Formula  Space group  Theory  Energy of formation [eV per atom]  lab value
WNa3KO5  C2/m  r2SCANh  -2.15  -
Heusler Rh2MnSn  Fm-3m  r2SCAN  -0.60  -
Ga2Ru  Fddd  r2SCAN  -0.43  formation enthalpy = -123 kJ/mol (powder, high-temperature direct synthesis calorimetry)
Sc2Ti2O7  C2/m  r2SCAN  -3.56  -
orthorhombic sodium perchlorate  -  r2SCAN  -0.65  formation enthalpy = -0.6663 eV/atom (orthorhombic, 298 K)
Al2ZnGeN4  I-42m  r2SCAN  -0.97  -
MnLiH3  Pmmn  r2SCAN  -0.22  -
BP (boron monophosphide)  Fm-3m  r2SCAN  0.72  BP (cubic, F-43m): formation enthalpy = -29 kcal/mol (295 K, from violet phosphorus)
In4SeS5  Imma  r2SCANh  -0.78  -
monoclinic Li2ZrO3  C2/c  HSE06  -2.84  formation enthalpy = -1760.2 kJ/mol (298.15 K)
AlCa3Na3As4  P63mc  r2SCAN  -1.05  -
Ni5Sb2  C2/m  r2SCAN  -0.12  Ni5Sb2 (C2): formation enthalpy = -152 kJ/mol
ReW3  Fm-3m  r2SCAN  0.03  -
NbGaGe  Cmcm  r2SCAN  -0.35  -
SnTi3  Pm-3m  PBEsol  -0.30  -
pyrochlore gadolinium titanate  -  r2SCAN  -3.59  formation enthalpy = -3823 kJ/mol (high-temperature oxide melt solution calorimetry)
PbNbF6  C2/m  r2SCAN  -2.98  -
CdBeSi2P4  I-4  r2SCAN  -0.32  -
Ti5CoSe10  P-1  r2SCAN  -1.22  -
LiSnF5  C2/c  r2SCAN  -2.85  -
Ba3Fe2O6  Cmce  r2SCAN+U  -2.39  -
zinc-blende gallium mononitride  -  r2SCAN  -0.62  GaN (P63mc): formation enthalpy = -160 kJ/mol, or -0.85 eV/atom
rock-salt scandium monobismuthide  -  r2SCAN+rVV10  -0.86  -
tetragonal triiron boride  I-4  r2SCAN  -0.14  -
Zr3Al2N  P4132  r2SCAN  -0.97  -
double perovskite CdSr2TeO6  -  r2SCAN  -2.19  -
Cu2FeO4  Imma  r2SCAN+U  -0.96  -
MgSrO2  Pnma  r2SCAN  -2.87  -
RuMnAs4  P2/m  r2SCAN  -0.33  -
SrB4O7 (strontium tetraborate)  Pmn21  r2SCAN  -2.82  formation enthalpy = -3332.6 kJ/mol (orthorhombic, 298 K)
BaSiO3  P-1  r2SCAN  -3.21  BaSiO3 (P212121): formation enthalpy = -1618 kJ/mol (298 K)
ErAgTe2  P-421m  HSE06+D3  -1.09  -